Calculations on C10H22Cl4Se2Sn (C2/c) (pressurized to 1 GPa) with HSE06+D3 yield a lattice parameter along the a axis of 8.991 Å, a cell parameter along the b axis of 11.43 Å, a unit cell dimension c of 16.54 Å, a mass per unit volume of 2.226 g/cm³, an average nearest-neighbor distance of 1.304 Å and a shortest Cl–neighbor distance in the first coordination shell of 2.395 Å. As measured, C10H22Cl4Se2Sn (C2/c) has a = 9.186, b = 11.811, c = 17.178 Å (single crystal, 120 K, single-crystal X-ray diffraction, on the paper's own axes).
With r2SCAN, we obtain for Bi2WO6 (C2/m) ((100)-plane biaxial strain: -2%) a lattice parameter along the a axis of 16.55 Å, a cell parameter along the b axis of 3.742 Å, a unit cell dimension c of 8.089 Å, a mass per unit volume of 9.438 g/cm³, an average nearest-neighbor distance of 2.044 Å and a shortest Bi–neighbor distance in the first coordination shell of 2.284 Å. As measured, unstrained Bi2WO6 (Pca21) has a density of 9.5 g/cm³.
Calculations on Fe3Co2Al3 (R3m) (at 3 GPa) with PBEsol yield a lattice parameter along the a axis of 3.954 Å, a unit cell dimension c of 19.44 Å, a mass per unit volume of 6.934 g/cm³ and an average nearest-neighbor distance of 2.399 Å.
With HSE06, we obtain for BaCu2SnS4 (I222) (pressurized to 2 GPa) a lattice parameter along the a axis of 6.341 Å, a cell parameter along the b axis of 7.247 Å, a unit cell dimension c of 8.021 Å, a mass per unit volume of 4.607 g/cm³, an average nearest-neighbor distance of 2.348 Å and a shortest Ba–neighbor distance in the first coordination shell of 3.217 Å. As measured, BaCu2SnS4 (trigonal, P31) at ambient pressure has a density of 4.616 g/cm³ (single crystal, calculated from X-ray cell).